First-principles data

| formula | symmetry | case | functional | remark | result | measured |
|---|---|---|---|---|---|---|
| LaYS$_3$ | P3m1 | - | PBE | - | computed widest gap in the density of states around E$_F$ 2.145 eV; computed energy gap between occupied and unoccupied states 2.145 eV | LaYS3 (P21/m): band gap 2.0 eV (at an unstated temperature) |
| In$_3$Ga$_3$Al$_2$N$_8$ | Cm | - | HSE06 | - | computed widest gap in the density of states around E$_F$ 1.884 eV; computed energy gap between occupied and unoccupied states 1.884 eV | - |
| Bi$_3$SbS$_2$Te$_4$ | Cm | neutral $\mathrm{v_{Te}}$ (next to 6 Bi), 30-atom host supercell | LDA | - | computed widest gap in the density of states around E$_F$ 0.326 eV; computed energy gap between occupied and unoccupied states 0.326 eV | - |
| Cd$_3$ZnSe$_4$ | P$\bar{4}$3m | - | vdW-DF-C09 | - | computed widest gap in the density of states around E$_F$ 0.747 eV; computed energy gap between occupied and unoccupied states 0.747 eV | - |
| SnGe2Si3N8 | Pm | C substituting for N (site 2 of 8), 6.25% C | HSE06@PBE | doubtful | computed widest gap in the density of states around E$_F$ 2.032 eV | - |
| NaAsF$_6$ | R$\bar{3}$ | $\mathrm{Li_{Na}}$, 1-in-4 replacement | HSE06@PBE | - | computed widest gap in the density of states around E$_F$ 7.496 eV; computed energy gap between occupied and unoccupied states 7.496 eV | - |
| InGa$_2$P$_3$ | P3m1 | $\mathrm{Sn_{Ga}}$ (site 1 of 2), 1-in-8 replacement | PBEsol | - | computed widest gap in the density of states around E$_F$ 0.582 eV; computed energy gap between occupied and unoccupied states 0.000 eV | - |
| LiZnSb | Cmc2$_1$ | - | LDA | - | computed widest gap in the density of states around E$_F$ 0.434 eV; computed energy gap between occupied and unoccupied states 0.434 eV | - |
| AlS | - | $\mathrm{Sn_{Al}}$ in a sheet, 1-in-18 replacement | r²SCAN+D3(BJ) | - | computed widest gap in the density of states around E$_F$ 2.218 eV; computed energy gap between occupied and unoccupied states 0.000 eV | - |
| Sn$_4$Se$_7$S | P3m1 | $\mathrm{Sb_{Se}}$ (site 3 of 3), 1-in-21 replacement | HSE06+D3(BJ)-ATM | doubtful | computed widest gap in the density of states around E$_F$ 0.482 eV | - |
| moissanite-6H (SiC) | - | - | r2SCAN | - | computed widest gap in the density of states around E$_F$ 2.395 eV; computed energy gap between occupied and unoccupied states 2.395 eV | band gap 2.86 eV (6H, 300 K) |
| CdZn$_2$S$_2$Se | P3m1 | $\mathrm{In_{Zn}}$ (next to 3 S and 1 Se), 1-in-8 replacement | HSE06 | - | computed widest gap in the density of states around E$_F$ 1.540 eV; computed energy gap between occupied and unoccupied states 0.000 eV | - |
| SnSi3O8 | Cmmm | Ge substituting for Si (site 2 of 2), 1 in 6 | r2SCAN | - | computed widest gap in the density of states around E$_F$ 3.792 eV; computed energy gap between occupied and unoccupied states 3.792 eV | - |
| Si$_2$GeN$_4$ | P2$_1$/m | $\mathrm{S_{N}}$ (site 4 of 4), 1-in-16 replacement | PBE | - | computed widest gap in the density of states around E$_F$ 1.629 eV; computed energy gap between occupied and unoccupied states 0.062 eV | - |
| SnSiC$_2$ | I$\bar{4}$2d | $\mathrm{Ga_{Sn}}$, 1-in-8 replacement | r²SCAN+rVV10 | - | computed widest gap in the density of states around E$_F$ 1.644 eV; computed energy gap between occupied and unoccupied states 0.000 eV | - |
| BAs | - | O substituting for As in a sheet, 1 in 16 | PBEsol | - | computed widest gap in the density of states around E$_F$ 0.778 eV; computed energy gap between occupied and unoccupied states 0.000 eV | - |
| Ga2Al3As5 | Cm | In substituting for Ga (site 2 of 2), 1 in 6 | PBEsol | - | computed widest gap in the density of states around E$_F$ 0.918 eV; computed energy gap between occupied and unoccupied states 0.918 eV | - |
| Sn$_3$Ge$_3$N$_8$ | Imm2 | $\mathrm{Ga_{Ge}}$ (4-fold site), 1-in-6 replacement | PBEsol | - | computed widest gap in the density of states around E$_F$ 0.864 eV; computed energy gap between occupied and unoccupied states 0.000 eV | - |
| Cd$_3$ZnS$_4$ | P$\bar{4}$3m | $\mathrm{In_{Zn}}$, x_In = 25% | PBE+D3 | - | computed widest gap in the density of states around E$_F$ 1.197 eV; computed energy gap between occupied and unoccupied states 0.000 eV | - |
| ZrSn4S10 | P-3m1 | - | HSE06@PBE | - | computed widest gap in the density of states around E$_F$ 1.863 eV; computed energy gap between occupied and unoccupied states 1.863 eV | - |
| CuPt-ordered GaAlAs$_2$ | R3m | - | HSE06 | - | computed widest gap in the density of states around E$_F$ 1.741 eV; computed energy gap between occupied and unoccupied states 1.741 eV | - |
| InAlP2 | P3m1 | - | B3LYP | - | computed widest gap in the density of states around E$_F$ 2.813 eV; computed energy gap between occupied and unoccupied states 2.813 eV | Al0.5In0.5P (alloy, F-43m): smallest direct gap 2.69 eV (film, 5 K) |
| LiH$_2$N | C2 | - | PBE0@PBE | - | computed widest gap in the density of states around E$_F$ 5.640 eV; computed energy gap between occupied and unoccupied states 5.640 eV | - |
| zinc-blende MgSe | - | neutral $\mathrm{Se_{i}}$, 32-atom host supercell | PBE | - | computed widest gap in the density of states around E$_F$ 2.095 eV; computed energy gap between occupied and unoccupied states 2.095 eV | undoped MgSe (zinc blende, F-43m): band gap 4.05 eV (300 K) |
| Sr$_2$GaTaO$_6$ | I4/m | $\mathrm{F_{O}}$ (4-fold site), 1-in-18 replacement | r2SCAN | - | computed widest gap in the density of states around E$_F$ 4.052 eV; computed energy gap between occupied and unoccupied states 0.362 eV | - |
| Hf3ZrS4Se4 | P3m1 | - | LDA | - | computed widest gap in the density of states around E$_F$ 0.361 eV; computed energy gap between occupied and unoccupied states 0.361 eV | - |
| MgSc$_2$GeO$_6$ | P2$_1$/c | - | HSE06 | - | computed widest gap in the density of states around E$_F$ 6.312 eV; computed energy gap between occupied and unoccupied states 6.312 eV | - |
| Hf$_3$ZrO$_8$ | Amm2 | neutral $\mathrm{v_{O}}$ (site 1 of 6), 24-atom host supercell | r2SCAN | - | computed widest gap in the density of states around E$_F$ 2.954 eV; computed energy gap between occupied and unoccupied states 1.616 eV | - |
| ZrO$_2$ | Ccce | $\mathrm{Hf_{Zr}}$, +1.5% (110) epitaxial strain, dopant fraction 1/8 | PBE | - | computed widest gap in the density of states around E$_F$ 4.076 eV; computed energy gap between occupied and unoccupied states 4.076 eV | undoped ZrO2 (P21/c): band gap 5.5 eV |
| BiSb$_3$SeTe$_5$ | Cm | - | PBEsol0 | - | computed widest gap in the density of states around E$_F$ 0.781 eV; computed energy gap between occupied and unoccupied states 0.781 eV | - |
| β-cristobalite SiO2 | I-42d | - | PBE | - | computed widest gap in the density of states around E$_F$ 5.731 eV; computed energy gap between occupied and unoccupied states 5.731 eV | SiO2 (amorphous, fused silica): band gap 9.0 eV (298 K) |
| rutile MgF$_2$ | P4$_2$/mnm | - | HSE06 | - | computed widest gap in the density of states around E$_F$ 9.401 eV; computed energy gap between occupied and unoccupied states 9.401 eV | band gap 12.0 eV |